Calculated properties

Task: estimate the PBE+D3(BJ) result for In2Ga2SSe3 (space group #156) (biaxially strained by +4.5% in the (0001) plane).
Answer: cell length a 4.027 angstrom, c-axis lattice parameter 15.79 angstrom, theoretical density 4.779 g/cm³, mean nearest-neighbour distance 2.581 angstrom, min. S–1NN distance 2.567 angstrom and distance from sulfur to the furthest atom in its first coordination sphere 2.567 angstrom

Task: estimate the GGA-PBE result for Sc2RuBiO6 (space group #146) (biaxially strained by -1.5% in the (0001) plane).
Answer: cell length a 5.396 angstrom, c-axis lattice parameter 15.06 angstrom, theoretical density 6.507 g/cm³, mean nearest-neighbour distance 2.071 angstrom, min. Sc–1NN distance 2.039 angstrom and distance from scandium to the furthest atom in its first coordination sphere 2.282 angstrom

Q: What does PBE+D3(BJ) give for SnGeS2Te2 (space group Pm)?
A: The cell length a is 5.911 angstrom, the unit-cell parameter b is 3.824 angstrom, the c-axis lattice parameter is 6.701 angstrom, the theoretical density is 5.642 g/cm³, the mean nearest-neighbour distance is 2.659 angstrom and the β (conventional cell) is 97.13 degrees.

Q: What does GGA-PBE give for BiNbO4 (space group #119) (external pressure of 5 GPa)?
A: The cell length a is 3.965 angstrom, the c-axis lattice parameter is 11.88 angstrom, the theoretical density is 6.507 g/cm³, the mean nearest-neighbour distance is 2.032 angstrom, the min. O–1NN distance is 1.994 angstrom and the distance from oxygen to the furthest atom in its first coordination sphere is 2.210 angstrom.
Experiment gives BiNbO4 (phase not stated) at ambient pressure a density of 7.297 g/cm³ (from XRD lattice parameters).

Q: What does GGA-PBE give for Ag2Cu3NiSn2 (space group Pm)?
A: The cell length a is 5.675 angstrom, the unit-cell parameter b is 4.441 angstrom, the c-axis lattice parameter is 5.784 angstrom, the theoretical density is 9.098 g/cm³, the mean nearest-neighbour distance is 2.701 angstrom and the β (conventional cell) is 118.4 degrees.

Task: estimate the r²SCAN result for TaNbN2 (space group #156) (external pressure of 5 GPa).
Answer: cell length a 3.128 angstrom, c-axis lattice parameter 18.13 angstrom, theoretical density 9.791 g/cm³, mean nearest-neighbour distance 1.962 angstrom, min. N–1NN distance 1.949 angstrom and distance from nitrogen to the furthest atom in its first coordination sphere 2.103 angstrom

Q: What does GGA-PBE give for L12 ScPd3 (space group #221)?
A: The cell length a is 4.009 angstrom, the theoretical density is 9.388 g/cm³ and the mean nearest-neighbour distance is 2.835 angstrom.
Experimentally, it has a = 3.969 Å (diffraction).

Task: estimate the GGA-PBEsol result for Cd5HgSe3Te3 (space group Cm) (+1% uniaxial strain along [100]).
Answer: cell length a 7.794 angstrom, unit-cell parameter b 13.29 angstrom, c-axis lattice parameter 7.733 angstrom, theoretical density 6.098 g/cm³, mean nearest-neighbour distance 2.683 angstrom and min. Te–1NN distance 2.776 angstrom

Task: estimate the GGA-PBE result for Ba3Ti2SnO9 (space group #38) (+2.4% [001] uniaxial strain).
Answer: cell length a 4.048 angstrom, unit-cell parameter b 17.34 angstrom, c-axis lattice parameter 5.907 angstrom, theoretical density 6.171 g/cm³, mean nearest-neighbour distance 2.140 angstrom and min. Ti–1NN distance 1.883 angstrom

Q: What does GGA-PBE give for MgCdZnO3 (space group #156) (+3% [0001] uniaxial strain)?
A: The cell length a is 3.334 angstrom, the c-axis lattice parameter is 8.671 angstrom, the theoretical density is 4.975 g/cm³, the mean nearest-neighbour distance is 2.037 angstrom, the min. Cd–1NN distance is 2.196 angstrom and the distance from cadmium to the furthest atom in its first coordination sphere is 2.259 angstrom.

Q: What does rev-vdW-DF2 give for WMo3Te8 (space group #44) (biaxially strained by -1% in the (010) plane)?
A: The cell length a is 3.500 angstrom, the unit-cell parameter b is 28.28 angstrom, the c-axis lattice parameter is 6.062 angstrom, the theoretical density is 8.262 g/cm³, the mean nearest-neighbour distance is 2.726 angstrom and the min. Te–1NN distance is 2.725 angstrom.

Q: What does GGA-PBE give for Ba8FeRh4 (space group #221)?
A: The cell length a is 7.680 angstrom.

Q: What does GGA-PBEsol give for tetragonal WSi2 (space group I4/mmm) (+2% uniaxial strain along [001])?
A: The cell length a is 3.193 angstrom, the c-axis lattice parameter is 7.976 angstrom, the theoretical density is 9.803 g/cm³, the mean nearest-neighbour distance is 2.614 angstrom, the min. Si–1NN distance is 2.614 angstrom and the distance from silicon to the furthest atom in its first coordination sphere is 2.671 angstrom.
When unstrained WSi2 (I4/mmm) is measured, the density is 9.8 g/cm³. When unstrained WSi2 (tetragonal, I4/mmm) is measured, a = 3.21, c = 7.88 Å.

Q: What does GGA-PBE give for cubic SrSnO3 (space group Pm-3m) (at 7.5 GPa)?
A: The cell length a is 4.048 angstrom, the theoretical density is 6.368 g/cm³, the mean nearest-neighbour distance is 2.192 angstrom and the d_min(Sn–any atom) is 2.024 angstrom.
In the lab, SrSnO3 (perovskite, Pnma) at ambient pressure shows a density of 6.434 g/cm³ (from unit-cell volume).

Q: What does GGA-PBEsol give for HfTiO4 (space group #166) (external pressure of 5 GPa)?
A: The cell length a is 3.471 angstrom, the c-axis lattice parameter is 16.69 angstrom, the theoretical density is 8.310 g/cm³, the mean nearest-neighbour distance is 2.075 angstrom, the min. Hf–1NN distance is 2.137 angstrom and the distance from hafnium to the furthest atom in its first coordination sphere is 2.156 angstrom.
Measurements on HfTiO4 (Pbcn) at ambient pressure find a density of 7.21 g/cm³.

Task: estimate the GGA-PBEsol result for SnGe2SiO8 (space group Pm) (-4.5% uniaxial strain along [010]).
Answer: cell length a 4.503 angstrom, unit-cell parameter b 2.791 angstrom, c-axis lattice parameter 9.107 angstrom, theoretical density 6.094 g/cm³, mean nearest-neighbour distance 1.851 angstrom and min. Si–1NN distance 1.797 angstrom